{"compound": "Sr2MnFeO6", "space_group": "Fm-3m", "method": "DFT (PBE)", "lattice constant a [Å]": 7.712}
{"compound": "ordered W0.5Mo0.5S2", "space_group": "P-6m2", "method": "optB88-vdW", "calculated widest gap near the Fermi level [eV]": 0.795, "calculated gap between filled and empty levels [eV]": 0.795, "experiment": "W0.5Mo0.5S2 (alloy, P63/mmc): band gap = 1.4 eV (photoluminescence at ambient conditions)"}
{"compound": "CGePb2(11-20) surface", "space_group": "R3m", "system": "6.1 Å thick film", "method": "PBE+D3", "work function [eV]": 3.32}
{"compound": "BiGaInSb(11-20) surface", "space_group": "R3m", "system": "6.8 Å thick film", "method": "DFT (PBEsol)", "mean distance to the nearest neighbour [Å]": 2.739, "distance between the film's outermost nuclei [Å]": 5.326, "shortest distance between two atoms [Å]": 2.665}
{"compound": "δ-AuSn", "space_group": "P63/mmc", "system": "(10-10) surface, 15.0 Å film", "method": "DFT (PBE)", "work function [eV]": 3.99}
{"compound": "VW2Ge6", "space_group": "C2/m", "method": "r2SCAN meta-GGA", "formation energy [eV per atom]": 0.04}
{"compound": "Li2GeO3 (lithium metagermanate)", "space_group": "Cmc2_1", "system": "(100) surface, 4.8 Å thick film", "method": "DFT (PBEsol)", "mean distance to the nearest neighbour [Å]": 1.791, "distance between the film's outermost nuclei [Å]": 3.110, "shortest distance between two atoms [Å]": 1.721}
{"compound": "Ta2Se", "space_group": "P4/nmm", "system": "(100) surface, 6.7 Å film", "method": "MACE-MPA-0 (machine-learned potential)", "surface energy [J/m²]": 1.65}
{"compound": "HfTiO4", "space_group": "C2/m", "system": "neutral Hf vacancy, 36-atom cell", "method": "HSEsol", "calculated widest gap near the Fermi level [eV]": 2.207, "calculated gap between filled and empty levels [eV]": 1.280, "net spin moment of the cell [μB]": 2, "largest spin moment on one atom [μB]": 0.492, "experiment": "HfTiO4 (orthorhombic, Pbcn): optical gap = 3.42 eV (film, annealed, indirect allowed transition, XPS Hf:Ti 0.38:0.62, optical absorption)"}
{"compound": "ZnWO4", "space_group": "P2/c", "system": "(001) surface, 5.0 Å film", "method": "DFT (PBE)", "electron affinity [eV]": 3.92}
{"compound": "Al2NP", "space_group": "P3m1", "method": "DFT (PBEsol)", "lattice constant a [Å]": 3.460, "lattice constant c [Å]": 5.788}
{"compound": "Ge2SnSiO8", "space_group": "P1", "method": "RPBE+D3", "remark": "doubtful: it includes the strain energy of another functional's geometry", "energy of mixing from GeSiO4 and GeSnO4 in the P21 structure [meV/atom]": 2.879}
{"compound": "SSeZr", "space_group": "P-6m2", "system": "neutral Se-site vacancy, simulation box of 24 atoms", "method": "GFN1-xTB (tight binding)", "remark": "doubtful: it relaxed to a cell whose proportions differ from the given one's by over 8%", "density of states within about 0.4 eV of the Fermi level [states/eV per atom]": 0.647}
{"compound": "HfS2Te2Zr", "space_group": "Pm", "method": "PET-MAD-S 1.6 (machine-learned potential)", "remark": "doubtful: it includes the strain energy of another functional's geometry", "formation energy [eV per atom]": -1.41}
{"compound": "Al3Au3Ni2(110) surface", "space_group": "P4mm", "system": "6.9 Å thick film", "method": "DFT (PBEsol)", "mean distance to the nearest neighbour [Å]": 2.537, "distance between the film's outermost nuclei [Å]": 4.915, "shortest distance between two atoms [Å]": 2.340}
{"compound": "AsIMg2(11-20) surface", "space_group": "P3m1", "system": "4.1 Å thick film", "method": "DFT-LDA", "electron affinity [eV]": 4.06}
{"compound": "AgAl", "space_group": "P-6m2", "method": "DFT (PBEsol)", "volume [Å³ per atom]": 16.2, "experiment": "AgAl (R-3m): volume = 17.18 Å³/atom (diffraction)"}
{"compound": "orthorhombic bismuth selenide(100) surface", "system": "17.5 Å thick film", "method": "r2SCAN meta-GGA", "electron affinity [eV]": 4.36}
{"compound": "diamond-cubic germanium", "method": "r2SCAN meta-GGA", "highest zone-centre vibration of the computed cell [cm⁻¹]": 300.5}
{"compound": "Cl6GaTi", "system": "sheet", "method": "r2SCAN meta-GGA", "calculated widest gap near the Fermi level [eV]": 2.286, "calculated gap between filled and empty levels [eV]": 0.542}
{"compound": "Cu4BiAsP2S4", "space_group": "Pm", "method": "PET-MAD-S 1.6 (machine-learned potential)", "volume [Å³ per atom]": 19.5}
{"compound": "ordered LiSe0.5S0.5", "space_group": "P6_3mc", "method": "r2SCAN meta-GGA", "mean electron effective mass [electron masses]": 0.42}
{"compound": "As2GaIn2Sb(11-20) surface", "space_group": "P3m1", "system": "8.6 Å thick film", "method": "WC", "ionization potential [eV]": 4.77}
{"compound": "Mg2Pb (magnesium plumbide)", "space_group": "P-3m1", "system": "neutral Mg-on-Pb antisite defect, Mg-rich case, periodic cell with 27 atoms", "method": "LAK", "remark": "doubtful: it includes the strain energy of another functional's geometry", "formation energy [eV]": 0.11}